DFT results

With GGA-PBEsol, we obtain for Ag_Rh (site 1 of 3) in La2Rh4Ge3Si (space group P-4m2, No. 115) (substituted fraction x = 1/16) a ΔE_sub of 1.5 eV.

Calculations on Pt_Al in Nb2AlC MAX phase (space group P6_3/mmc, No. 194) (substituted fraction x = 1/8) with r2SCAN+SOC yield a DOS near E_F (about ±0.4 eV) of 0.396 states/eV per atom.

Calculations on Fe11Si5 (space group Pm-3m, No. 221) with r²SCAN yield a DOS near E_F (about ±0.4 eV) of 0.720 states/eV per atom, a spin polarisation near the Fermi level of -10.92 % and a highest spin magnetic moment among all atomic sites of 2.828 μ_B.

With GGA-PBEsol, we obtain for Ni substituting for Pt in Nb6PtAg (space group Pm-3) (1 in 4) a ΔE_sub of 1.6 eV.

Calculations on Vac_In^{0} (next to 6 Ag and 2 In) in Sr3Ag8In3 (space group C2/m, No. 12) (28 atoms per supercell, pure elements as reference) with r2SCAN+SOC (remark: doubtful: it includes the strain energy of another functional's geometry) yield a ΔE_f of 1.0 eV.

Calculations on a thin film exposing the (100) face of YMn2GeSi (thickness t ≈ 8 Å) with AM05 yield a DOS near E_F (about ±0.2 eV) of 0.702 states/eV per atom, a spin polarisation near the Fermi level of -20.74 % and a highest spin magnetic moment among all atomic sites of 2.889 μ_B.

With r2SCAN+rVV10, we obtain for Sb_Pd in PdSiS3 (space group C2/m, No. 12) (substituted fraction x = 1/6) (remark: doubtful) a total magnetic moment per cell of 1 μ_B and a highest spin magnetic moment among all atomic sites of 0.487 μ_B.

With WC, we obtain for Cd substituting for Mn in V3CrMn (space group C2/c) (1 in 6) (remark: doubtful: it includes the strain energy of another functional's geometry) a ΔE_sub of 2.8 eV.

With HSE12, we obtain for a thin film exposing the (101) face of Ag2Cu3 (thickness ≈ 8 Å, In substituted for the outermost Ag) (remark: doubtful) a work function Φ of 4.1 eV.

Calculations on a (100)-oriented surface of SrAuCuSi2 (space group I-4m2, No. 119) (6.4 Å thick layer) with WC (remark: doubtful: it includes the strain energy of another functional's geometry) yield a surface energy σ of 1.3 J/m².

With r2SCAN+rVV10, we obtain for Mn_Cd (site 1 of 2) in Mg2BeCdS4 (space group R3m, No. 160) (substituted fraction x = 1/6) a total magnetic moment per cell of 5 μ_B and a highest spin magnetic moment among all atomic sites of 4.290 μ_B.

With DFT-LDA, we obtain for a free-standing 2D crystal of BSe (boron monoselenide) (space group Fmm2, No. 42) (number of layers: 3) a cleavage energy E_cl of 0.1 J/m².

Calculations on Cl_Br (site 2 of 2) in Tl2InBiBr6 (space group R3, No. 146) (substituted fraction x = 1/18) with HISS yield a theoretical largest energy gap near the Fermi level of 2.328 eV and a theoretical highest occupied to lowest unoccupied eigenvalue gap of 2.328 eV.

Calculations on Bi substituting for Sn in SrMg6Sn2 (space group P4/mmm) (1 in 8) with HISS (remark: doubtful) yield a DOS near E_F (about ±0.4 eV) of 0.297 states/eV per atom.

With HISS, we obtain for F_O in Ti6NO (space group R-3, No. 148) (substituted fraction x = 1/4) a DOS near E_F (about ±0.4 eV) of 0.316 states/eV per atom.

Calculations on Pb_Mn (site 2 of 2) in CrMn3S6 (space group R-3, No. 148) (substituted fraction x = 1/9) with r²SCAN yield a ΔE_sub of 2.3 eV.

Calculations on a sheet of At2Br with MS1 yield an E_vac − E_CBM of 4.7 eV.

Calculations on Zn_In in LaScIn (space group P4/nmm, No. 129) (substituted fraction x = 1/8) with r2SCAN+D3(BJ)-ATM yield a DOS near E_F (about ±0.4 eV) of 1.085 states/eV per atom.

With WC, we obtain for Rb8Pt2AsP3 (space group Cm, No. 8) a theoretical band gap of 0.0 eV.

Calculations on the (100) surface of NbFeNiGa (space group I-4m2) (7.7 Å film) with r²SCAN yield a mean NN distance of 2.480 angstrom, a distance between the top and bottom atomic planes of the slab of 6.110 angstrom and a shortest nearest-neighbor distance of 2.419 angstrom.

Calculations on Y substituting for In in In2S3 (space group R-3c) (1 in 12) with BLYP yield a theoretical largest energy gap near the Fermi level of 0.553 eV and a theoretical highest occupied to lowest unoccupied eigenvalue gap of 0.553 eV. Experimentally, undoped In2S3 (I41/amd) has a band gap of 2.12 eV (powder, optical characterisation).

With PET-OMat-S (machine-learned potential), we obtain for a (101)-oriented surface of V5Pt4Ni (space group P4/mmm, No. 123) (7.9 Å thick layer) a surface energy σ of 2.4 J/m².

With vdW-DF2, we obtain for a (11-20)-oriented surface of Ti4AuGaC2 (space group P-6m2, No. 187) (7.6 Å thick layer) a DOS near E_F (about ±0.2 eV) of 0.781 states/eV per atom.

Calculations on a (100)-oriented surface of In4AlP4Sb (space group Imm2, No. 44) (8.4 Å thick layer) with GGA-PBEsol yield an ionization energy of 4.7 eV.

With PET-MAD-S 1.6 (machine-learned potential), we obtain for the (010) surface of Cd2Hg3STe4 (space group Cm) (9.0 Å film) a surface energy σ of 0.2 J/m².

Calculations on a (11-20)-oriented surface of RuRh2 (space group P-3m1, No. 164) (4.0 Å thick layer) with GGA-PBEsol yield a surface energy σ of 2.9 J/m².

With GGA-PBEsol, we obtain for Vac_Cu^{0} in Ag5Cu2 (space group C2/m, No. 12) (35-atom supercell, Cu-rich conditions) a ΔE_f of 0.6 eV.

With GGA-PBEsol, we obtain for Vac_Ge^{0} (5-fold site) in SrIrGe3 (space group I4mm, No. 107) (25 atoms per supercell, pure elements as reference) a ΔE_f of 2.2 eV.

Calculations on VCr5 (space group Cmmm, No. 65) with r²SCAN yield a cell parameter a of 4.032 angstrom, a length of lattice vector b of 12.09 angstrom and a lattice constant c of 2.851 angstrom.

With r²SCAN, we obtain for a (100)-oriented surface of CuIn2AsS2 (space group I-4m2, No. 119) (8.1 Å thick layer) an ionization energy of 4.8 eV.

Calculations on Vac_Cs^{0} in β-CsBiS2 (32-atom supercell) with r2SCAN+D4 yield a total magnetic moment per cell of 1 μ_B and a highest spin magnetic moment among all atomic sites of 0.150 μ_B.

Calculations on SrYSe2F (space group P4/nmm) with PET-MAD-S 1.6+D3(BJ) (machine-learned potential) yield a bulk modulus B of 56 GPa.